Computed values

With HSE06@PBE, we obtain for GaAl2N3 in P-3m1 (+1.2% biaxial strain in the (10-10) plane) a computed smallest direct gap of 5.187 eV. In the lab, GaAl2N3 (alloy, P63mc) shows a band gap of 4.87 eV (film, optical transmittance and reflectance).
With HSE06@PBE, we obtain for PbFCl-type PbFI a computed smallest direct gap of 2.724 eV.
Calculations on ordered ZnTe₀.₂₅Se₀.₇₅ in P4̄3m with DFT (PBE) yield a computed smallest direct gap of 1.114 eV.
Calculations on a sheet of PbSnCl4 (+1% uniaxial strain along a shortest lattice vector) with DFT (PBE) yield a computed smallest direct gap of 2.938 eV.
With HSE06@PBE, we obtain for zirconium disulfide (ZrS₂) in P2₁/c ((001)-plane biaxial strain: +2.4%) a computed smallest direct gap of 2.050 eV.
With HSE06@PBE, we obtain for inverse spinel magnesium gallate in Imma (-2.4% strain applied along the [010] axis) a computed smallest direct gap of 4.569 eV.
With DFT-LDA, we obtain for Bi1 Ge1 S4 Sb1 in R3m ((0001)-plane biaxial strain: -1%) a computed smallest direct gap of 0.321 eV.
Calculations on calcium sulfate (CaSO₄) in F4̄3m (+1% strain applied along the [111] axis) with HSE06 hybrid DFT yield a computed smallest direct gap of 6.552 eV.
With PW91, we obtain for Al5 As6 In1 in Cm a computed smallest direct gap of 1.506 eV.
With HSE06@PBE, we obtain for C5 Ge1 Si6 in P31m ((0001)-plane biaxial strain: +1%) a computed smallest direct gap of 2.478 eV.
With PBE+SOC, we obtain for B1 Ga1 N1 P1 in P3m1 a computed smallest direct gap of 0.411 eV.
With HSE06 hybrid DFT, we obtain for HfTiO4 in Pc a computed smallest direct gap of 4.671 eV.
Calculations on ordered Zn₀.₂₅Cd₀.₇₅Se in P4̄3m with PBE0@PBE yield a computed smallest direct gap of 2.348 eV.
With GLLB-SC, we obtain for InGaSe2 in P-6m2 a computed smallest direct gap of 1.270 eV.
Calculations on antimony telluride (Sb₂Te₃) in Pnma ((100) plane strained biaxially by +3%, remaining dimensions unchanged) with r2SCAN0 yield a computed smallest direct gap of 1.694 eV.
With HSE06 hybrid DFT, we obtain for K5Cl4I in R-3m (at 2 GPa) a computed smallest direct gap of 4.935 eV.